Calculated properties

Si4SOSe6 (space group Cm) by HSE06+D3 -> atomic volume 28.2 Å3/atom
Na4C4P3N (space group Fmm2) by DFT-HSE06 -> atomic volume 22.5 Å3/atom
WNi3 (space group P63/mmc) by MACE-MPA-0 (machine-learned potential) -> atomic volume 11.9 Å3/atom
scandium(III) telluride (space group R-3) by SCAN+rVV10 -> atomic volume 30.1 Å3/atom; vs experiment: Sc2Te3 (Fddd): volume 29.41 Å³/atom (298 K, diffraction)
Rh2MoWO10 (space group Pmm2) by MACE-MPA-0 (machine-learned potential) -> atomic volume 12.0 Å3/atom
ordered GaAs0.5Sb0.5 (space group Pmn21) by DFT-r2SCAN -> atomic volume 25.7 Å3/atom
thorium monoantimonide (space group Pm-3m) by DFT-r2SCAN -> atomic volume 28.9 Å3/atom; vs experiment: ThSb (Fm-3m): volume 31.52 Å³/atom (diffraction)
Ga2AlP3 (space group C222) by DFT-PBEsol -> atomic volume 20.2 Å3/atom
Cs3RbCa2H8 (space group Amm2) by DFT-r2SCAN -> atomic volume 22.9 Å3/atom
Nb2S (space group P4/nmm) by rVV10 -> atomic volume 17.9 Å3/atom
Sr2ZnPBi (space group P21/m) by DFT-PBEsol -> atomic volume 29.9 Å3/atom
LaMgPd2Hg (space group F222) by DFT-r2SCAN -> atomic volume 21.6 Å3/atom
Pd4Ag3 (space group C2/m) by DFT-PBEsol -> atomic volume 15.4 Å3/atom
Li4SO (space group P4/mmm) by AM05 -> atomic volume 11.6 Å3/atom
DyAl2Si2 (space group P-3m1) by DFT-PBEsol (remark: not the ground state) -> atomic volume 19.6 Å3/atom; vs experiment: volume 19.93 Å³/atom (diffraction)
Sc4RuCu2Ga (space group R-3m) by DFT-PBEsol -> atomic volume 16.8 Å3/atom
α-iron disilicide by DFT-PBEsol -> atomic volume 12.3 Å3/atom; vs experiment: volume 12.47 Å³/atom (diffraction)
ErMn2Ge2 (space group I4/mmm) by DFT-PBEsol -> atomic volume 16.1 Å3/atom
Hf3Ti3Al2 (space group Pmm2) by DFT-r2SCAN -> atomic volume 18.6 Å3/atom
BaAu2Si (space group I41/amd) by SevenNet-0 (machine-learned potential) -> atomic volume 30.3 Å3/atom
Hf3S4Te2 (space group C2/m) by r²SCAN+D3(BJ) -> atomic volume 26.4 Å3/atom
HfTe2Se (space group Pm) by rVV10 -> atomic volume 28.6 Å3/atom
Bi7SbO4S8 (space group I4mm) by r²SCAN+D3(BJ) -> atomic volume 21.4 Å3/atom
TiWCo5RuAl4 (space group Pmmm) by DFT-r2SCAN -> atomic volume 12.5 Å3/atom